{"formula": "monoclinic MnFe5Co", "sg": "Cm", "xc": "PBEsol", "net magnetic moment [μB per atom]": 2.1}
{"formula": "trigonal CoNi2", "sg": "P-3m1", "case": "sheared by +2.25% between the [1-100] and [0001] axes", "xc": "r2SCAN", "net magnetic moment [μB per atom]": 1.1}
{"formula": "CrMoN2", "sg": "R-3m", "case": "on the lattice of TiMoN2", "xc": "PBEsol", "net magnetic moment [μB per atom]": 0.7}
{"formula": "Cu2CoSiS4", "sg": "I-42m", "xc": "PBE", "remark": "not the ground state", "net magnetic moment [μB per atom]": 0.4}
{"formula": "hexagonal MnRuAs", "sg": "P-62m", "case": "at p = 6 GPa", "xc": "r2SCAN", "net magnetic moment [μB per atom]": 1.3, "measured": "MnRuAs (Fe2P type, P-62m) at ambient pressure: saturation moment per atom = 1.3 μB"}
{"formula": "HfVO4", "sg": "Pmc21", "case": "+1% uniaxial strain along [001]", "xc": "PBEsol", "net magnetic moment [μB per atom]": 0.2}
{"formula": "tetragonal MnFeCo3Pd3", "sg": "P4mm", "case": "-0.8% biaxial strain parallel to (001)", "xc": "PBE", "net magnetic moment [μB per atom]": 1.6}
{"formula": "monoclinic PtCo2Pd5", "sg": "Pm", "xc": "PBEsol", "net magnetic moment [μB per atom]": 0.7}
{"formula": "Zr2V12Fe5", "sg": "R-3m", "xc": "PBE", "net magnetic moment [μB per atom]": 0.2}
{"formula": "rhombohedral LaBiFe2O6", "sg": "R3", "case": "-0.8% biaxial strain parallel to (0001)", "xc": "PBEsol", "net magnetic moment [μB per atom]": 0.6}
{"formula": "tetragonal Sr2MnAlO6", "sg": "P4/mmm", "xc": "PBE", "net magnetic moment [μB per atom]": 0.2}
{"formula": "Fe3Co10Pt", "sg": "P3m1", "case": "-1% biaxial strain in the (0001) plane", "xc": "PBEsol", "net magnetic moment [μB per atom]": 1.6}
{"formula": "GdRh3B", "sg": "Pm-3m", "xc": "r2SCAN", "net magnetic moment [μB per atom]": 1.3, "measured": "saturation moment per atom = 1.384 μB (cubic perovskite, powder, in a saturating field, SQUID magnetometry)"}
{"formula": "monoclinic Cr4ZrVC4", "sg": "C2/m", "xc": "r2SCAN", "net magnetic moment [μB per atom]": 0.5}
{"formula": "Cd2Re2O7", "sg": "Fd-3m", "xc": "revPBE", "net magnetic moment [μB per atom]": 0.1}
{"formula": "hexagonal CuIn2SnO6", "sg": "P-6m2", "case": "(0001) plane strained biaxially by +1%, remaining dimensions unchanged", "xc": "r2SCAN", "net magnetic moment [μB per atom]": 0.1}
{"formula": "tetragonal Mn2FePd9", "sg": "P4/mmm", "xc": "WC", "net magnetic moment [μB per atom]": 1.1}
{"formula": "orthorhombic FeCo3", "sg": "Cmmm", "case": "-2.4% biaxial strain parallel to (001)", "xc": "PBEsol", "net magnetic moment [μB per atom]": 1.8}
{"formula": "LiMnBiF6", "sg": "P321", "xc": "PBE+U", "net magnetic moment [μB per atom]": 0.6}
{"formula": "hexagonal Nb4TiC2N3", "sg": "P-6m2", "xc": "rSCAN", "net magnetic moment [μB per atom]": 0.0}
{"formula": "tetragonal BaFe2SnO6", "sg": "P4/mmm", "case": "at p = 1.5 GPa", "xc": "LDA+U", "net magnetic moment [μB per atom]": 0.8}
{"formula": "trigonal Zr3Mn8Si", "sg": "P3m1", "xc": "PBEsol", "net magnetic moment [μB per atom]": 0.0}
{"formula": "monoclinic Li4RuMnO6", "sg": "C2", "xc": "r2SCAN", "net magnetic moment [μB per atom]": 0.1}
{"formula": "rhombohedral ScTi2FeO6", "sg": "R3", "xc": "WC", "net magnetic moment [μB per atom]": 0.3}